Computed values

PBEsol, Reuss's bound at 300 K gives hexagonal Al2IrZr3Hf3 (P-62m, no. 189) a Reuss bulk modulus at 300 K by PBEsol of 117 GPa.
r²SCAN+rVV10 gives tetragonal BeMgTe2 (I-42d, no. 122) a hole mass in the heaviest direction of 0.67 mₑ, a holes' distance to the next band at their edge of 0.06 eV, an electrons' least distance to the next band, among the states near their edge of 0.78 eV and a holes' least distance to the next band, among the states near their edge of 0.00 eV.
r²SCAN+rVV10 gives RbTlO (C2/m) a density of 6.83 g/cm³, an energy above competing phases of -104 meV/atom and a cohesive energy of 3.12 eV/atom.
r²SCAN+rVV10 gives ReSi2O3(PO4)3 (P-1) a volume of 13.1 Å³/atom.
r²SCAN+rVV10 predicts that Ba2NiTiO5 (P4/mmm) has a volume of 13.3 Å³/atom.
GGA-PBEsol predicts that tetragonal Nb3AcK2O9 (P4/mmm, no. 123) has a resistivity at 300 K of a square wire 8 nm wide of 34.3 μΩ cm.
r2SCAN meta-GGA predicts that monoclinic LuNa3F6 (P21/m, no. 11) has a volume of 12.4 Å³/atom.
r²SCAN+rVV10 predicts that cubic CAs2O5 (P213, no. 198) has a density of 3.34 g/cm³, an energy above competing phases of 75 meV/atom and a cohesive energy of 4.77 eV/atom.
r2SCAN meta-GGA predicts that cubic AuLiGe (F-43m, no. 216) has a volume of 18.1 Å³/atom.
GGA-PBEsol gives rhombohedral AlLi3F6 (R-3, no. 148) a formation energy of -3.21 eV/atom. In the lab, AlLi3F6 (C2/c) shows a formation enthalpy of -3384 kJ/mol (298 K, NIST-JANAF thermochemical tables).
r²SCAN+rVV10 predicts that LaCBr (C2/m) has a formation energy of -1.32 eV/atom.
r2SCAN meta-GGA gives η-Mn3N2 a net magnetic moment of 0.00 μB/atom.
r²SCAN+rVV10 predicts that Tl2HgSiTe4 (I-42m) has a formation energy of -0.26 eV/atom.
r²SCAN+rVV10 predicts that rhombohedral ZnCaAsF (R-3m, no. 166) has a formation energy of -2.06 eV/atom.
the Bethe-Salpeter equation (on r²SCAN's bands) gives monoclinic PNO4 (P21/c, no. 14) (gap: G0W0) a binding energy of the lowest singlet exciton by the Bethe-Salpeter equation of 2.166 eV, a height of the first bright exciton above the lowest singlet of 0.000 meV, a separation of the lowest singlet from the first that isn't dark of 0.000 meV, a total oscillator strength of the first bright exciton of 0.10 per nm³, a best-polarised oscillator strength of the first bright exciton of 0.3 per nm³ and a height of the lowest singlet exciton above the lowest triplet of 496.5 meV.
r2SCAN meta-GGA predicts that L12 Zn3Mn has a volume of 13.8 Å³/atom. Measurements on it find a volume of 14.38 Å³/atom (diffraction).